Calculated properties

Measurements on MgZn2O3 (alloy, P63mc) find a band gap of 3.99 eV (film, optical transmission). Calculations on a neutral missing oxygen atom (site 4 of 6) in MgZn₂O₃ (#156) (36-atom cell) with DFT-PBEsol yield a calculated widest gap in the density of states around E_F of 1.529 eV and a calculated occupied-unoccupied gap of 1.529 eV.
Calculations on the (100) surface of CuMnAs (P4/nmm) (7.1 Å film) with DFT-PBEsol (remark: not the ground state) yield a mean nearest-neighbour distance of 2.413 Å, a z_max − z_min of the slab's atomic positions of 5.703 Å and a shortest interatomic distance d_min of 2.393 Å.
Calculations on the (0001) surface of beta-Sn3N4 (P63/m) (3.5 Å film) with DFT-PBE yield a mean nearest-neighbour distance of 2.037 Å, a z_max − z_min of the slab's atomic positions of 3.041 Å and a shortest interatomic distance d_min of 2.023 Å.
Calculations on the (110) surface of 3C-SiC (F-43m) (6.2 Å film, hydrogen-capped) with DFT-PBEsol yield an electron affinity (EA) of 2.82 eV.
With DFT-PBE, we obtain for InGa₃Al₂As₅N (#8) an excess enthalpy over a mechanical mixture of Cm InGa₃Al₂N₆ and Cm InGa₃Al₂As₆ of 157.8 meV/atom.
Calculations on Ba4TiNbSn2O12 (I4/mmm) with DFT-PBEsol yield a density of states within about 0.4 eV of the Fermi energy of 0.122 states/eV per atom and an excess enthalpy over a mechanical mixture of P4/mmm Ba₂TiSnO₆ and P4/mmm Ba₂NbSnO₆ of -13.63 meV/atom.
Calculations on a VW₃Si₈(010) slab (#71) (11.8 Å film) with DFT-PBE yield a work function φ of 4.43 eV.
Calculations on Zn₃SSeTe (#156) with HSE06@PBE yield a calculated widest gap in the density of states around E_F of 1.277 eV and a calculated occupied-unoccupied gap of 1.277 eV.